DFT results

formula  symmetry  case  functional  remark  result  measured
Mo3 N4 Ta1  R-3m  -  DFT-PBE  -  mean atomic volume 10.4 Å³/atom  -
I7 Se1 Ta3  P6<sub>3</sub>mc  2 GPa  DFT-PBEsol  -  calculated minimum vertical band gap 0.572 eV  -
Al1 As1 Ga2 P2  P3m1  -  PET-MAD-S 1.6 (machine-learned potential)  -  C44 40.00 GPa; Voigt-Reuss-Hill Poisson ratio ν<sub>VRH</sub> 0.245; empirically estimated Vickers hardness 6.840 GPa; longitudinal acoustic velocity (polycrystalline average) 5.816 km s⁻¹; transverse elastic wave velocity in the polycrystal 3.380 km s⁻¹; Debye temperature derived from elastic moduli 403.6 K  -
double perovskite Y<sub>2</sub>MnNiO<sub>6</sub>  -  -  PBE+U  -  mean atomic volume 11.2 Å³/atom  -
O6 Te1 Y2  R-3  -  MACE-MPA-0 (machine-learned potential)  without LO-TO splitting  maximum zone-center phonon frequency (no LO-TO splitting) 741 1/cm  -
W2TiVO8  Pmmm  +1.8% shear strain between [010] and [001]  DFT-r2SCAN  doubtful  shearing stress 0.935 GPa  -
wurtzite AlSb  P63mc  -  DFT-r2SCAN  -  mean atomic volume 29.5 Å³/atom  AlSb (F-43m): volume = 28.86 Å³/atom (diffraction)
Pt1 Sn4  Ccce  -  PW91  -  mean density of states in a window of roughly ±0.2 eV centred on E<sub>F</sub> 0.335 states/eV per atom  -
TiPt2Se6  P-3m1  -  r2SCAN+rVV10  doubtful: it includes the strain energy of another functional's geometry  formation enthalpy -0.71 eV/atom  -
Ag1 Au2 Sb2  I4/mmm  -  PET-MAD-S 1.6 (machine-learned potential)  without LO-TO splitting  maximum zone-center phonon frequency (no LO-TO splitting) 159 1/cm  -
HfNiGe  F-43m  -  DFT-PBEsol  -  C44 92.68 GPa; Voigt-Reuss-Hill Poisson ratio ν<sub>VRH</sub> 0.262; longitudinal acoustic velocity (polycrystalline average) 5.145 km s⁻¹; transverse elastic wave velocity in the polycrystal 2.922 km s⁻¹; Debye temperature derived from elastic moduli 381.9 K  -
C1 Ge1 Si14  P3m1  -0.8% [11-20] uniaxial strain  DFT-PBE  doubtful  mean density of states in a window of roughly ±0.4 eV centred on E<sub>F</sub> 0.068 states/eV per atom  -
Co1 Mn1 O6 Y2  P-6m2  under biaxial strain of -2% in the (11-20) plane  DFT-PBEsol  not the ground state; doubtful: the cells may differ in a second way, such as a distortion that only some of them made, so their differences needn't come from the stated change  a-axis length 3.483 Å; crystallographic density D<sub>x</sub> 5.412 g/cm³; mean nearest-neighbour (NN) spacing 1.923 Å; shortest O–X distance (X in the first shell) 1.807 Å; largest O–ligand distance in the first coordination shell 2.601 Å; lattice strain Δd/d<sub>0</sub> of the (11-20) planes 3.158 %  -
Co1 Fe6 Pt1  P4/mmm  -  DFT-PBEsol  -  mean density of states in a window of roughly ±0.2 eV centred on E<sub>F</sub> 0.645 states/eV per atom; spin polarization near the Fermi level -36.29 %; largest local magnetic moment (spin contribution) 2.686 μB  -
cesium lead chloride  Pm-3m  same cell size and shape as CsPbBr<sub>3</sub>  DFT-PBE  -  calculated bandgap 2.59 eV  -
ordered Ga<sub>0.8</sub>In<sub>0.2</sub>N  R-3m  under biaxial strain of +1% in the (0001) plane  GFN1-xTB (tight binding)  -  strain-induced change in total energy 1.608 meV atom⁻¹; mean biaxial stress (tension positive) 2.170 GPa  -